First-principles data

B3LYP run on Pb2Zn3S2Se3 (Imm2, No. 44) finished: calculated smallest direct gap = 2.057 eV
r2SCAN+D3(BJ) run on Mg4BC (P-3m1, No. 164), P-3m1-type order, 100% pairs of dissimilar atoms (remark: doubtful: it includes the strain energy of another functional's geometry) finished: ΔE vs. P3m1 order = -0.055 meV atom⁻¹
OFR2 run on Zr2ScRu3 (Immm, No. 71) finished: calculated E_g = 0.00 eV
PBEsol run on PbZn2O3 (Immm, No. 71), same cell size and shape as BaZn2O3 finished: bulk modulus B = 110 GPa
PBEsol run on ZnWSe4 (P2/c, No. 13) finished: lowest zone-centre optic mode frequency (negative when imaginary) = 18.35 cm⁻¹
PET-OMAD-S (machine-learned potential) run on Pb4SSeTe2 (Imma, No. 74) finished: mean atomic volume = 30.1 Å³ per atom
PBEsol run on B4N3Sb (Amm2, No. 38) finished: mean atomic volume = 10.7 Å³ per atom
SevenNet-l3i5 (machine-learned potential) run on Co4N3 (I4/mmm, No. 139) finished: enthalpy of formation = 0.26 eV/atom
HISS run on HfTiNi2Ge4 (P4mm) finished: electronic density of states near the Fermi level (within about 0.2 eV) = 0.355 states/eV per atom, G_VRH = 74.88 GPa, aggregate Young's modulus Y (VRH) = 190.6 GPa, C11 = 223.1 GPa, C12 = 96.61 GPa, C13 = 100.5 GPa
r2SCAN run on Mg2ZrPbO6 (R3, No. 146), +3% (0001) biaxial strain, out-of-plane dimension fixed (remark: doubtful) finished: directionally averaged hole effective mass (harmonic mean) = 2.362 m_e
vdW-DF2 run on KAuH3 (I4/mmm, No. 139) finished: lowest zone-centre optic mode frequency (negative when imaginary) = 56.54 cm⁻¹
MACE-MPA-0 (machine-learned potential) run on La2Cu2Au3 (C2/m, No. 12) finished: bulk modulus B = 81 GPa
MACE-MPA-0 (machine-learned potential) run on Fe7Al (I4/mmm), +3.6% biaxial strain in the (001) plane, other dimensions held finished: ΔE vs. the undeformed cell = 34.76 meV atom⁻¹, average in-plane stress (tensile positive) = 11.89 GPa
r2SCAN+SOC run on Ti3ZrBi2P2 (P-3m1, No. 164), P3m1-type order, 4% pairs of dissimilar atoms (remark: doubtful: it includes the strain energy of another functional's geometry) finished: E − E(P3m1 order, 27% unlike pairs) = 2.409 meV atom⁻¹
PBEsol run on ScBN2 (P3m1, No. 156) finished: crystallographic density D_x = 3.481 g/cm3, average nearest-neighbour interatomic distance = 1.688 Å, lattice parameter a = 3.044 Å, c = 4.980 Å, mean distance d_avg of the 4 nearest atoms from the Sc site = 2.008 Å
evGW0@r2SCAN run on Ge2H6O2S (Cmcm) finished: calculated E_g = 5.62 eV
DD-RSH-CAM run on C10H10Cl2HgN6O2 (P-1, No. 2), under 1.5 GPa finished: calculated smallest direct gap = 5.130 eV
MACE-MPA-0+D3(BJ) (machine-learned potential) run on high quartz (silicon dioxide) finished: mean atomic volume = 13.8 Å³ per atom; vs observed: volume 13.23 Å³/atom (diffraction)
HLE17 run on CaMgPH (R-3m, No. 166), +1% isotropic strain within the (0001) plane finished: calculated smallest direct gap = 2.813 eV
r2SCAN run on UV2 (Fd-3m, No. 227) finished: bulk modulus B = 153 GPa
r2SCAN+D3(BJ) run on C10H8As3O6V (C2, No. 5) finished: mean atomic volume = 12.9 Å³ per atom
PET-OMat-S (machine-learned potential) run on NaYIn2Cl6 (R3, No. 146) finished: G_VRH = 5.48 GPa, aggregate Young's modulus Y (VRH) = 14.54 GPa, C11 = 25.92 GPa, C12 = 15.63 GPa, C13 = 9.26 GPa, C33 = 14.75 GPa
QSGW run on InAlSbAs (P3m1, No. 156) finished: calculated E_g = 0.94 eV
HSE06+D3 run on XeF2 (xenon(II) fluoride) (I4/mmm, No. 139), +0.75% uniaxial deformation along [001] finished: mean atomic volume = 23.1 Å³ per atom
PBEsol run on Ti4MnMoNi2 (P4/mmm) finished: calculated E_g = 0.00 eV
PBEsol run on Co4V2Si3Ge (Amm2, No. 38) (remark: doubtful) finished: electronic density of states near the Fermi level (within about 0.2 eV) = 0.720 states/eV per atom, highest spin magnetic moment among all atomic sites = 0.876 μB
r2SCAN run on NaPdAu3C6N6 (P312, No. 149) finished: crystallographic density D_x = 5.110 g/cm3, average nearest-neighbour interatomic distance = 1.455 Å, lattice parameter a = 6.335 Å, c = 8.196 Å, mean distance d_avg of the 6 nearest atoms from the Na site = 2.582 Å
HSE06 run on SrCaFeN2 (C2/m), -1.5% uniaxial strain along [100] finished: mean atomic volume = 17.9 Å³ per atom
PET-OMat-S (machine-learned potential) run on MgAg2TiSe4 (I-4, No. 82) finished: lowest zone-centre optic mode frequency (negative when imaginary) = 29.39 cm⁻¹
MACE-MPA-0 (machine-learned potential) run on Fe2Co2Ni5 (C2/m, No. 12) finished: lowest zone-centre optic mode frequency (negative when imaginary) = 158.0 cm⁻¹
PBEsol run on In3BNAs3 (R3m, No. 160) finished: mean atomic volume = 22.6 Å³ per atom
PET-OMAD-S (machine-learned potential) run on Ag2ZnGeS4 (I-42m) finished: C44 = 31.13 GPa, Poisson's ratio (Voigt–Reuss–Hill average) = 0.351, longitudinal wave velocity of the polycrystalline aggregate = 4.503 km/s, transverse sound velocity v_t of the polycrystalline aggregate = 2.159 km/s, Debye temperature (elastic) = 262.5 K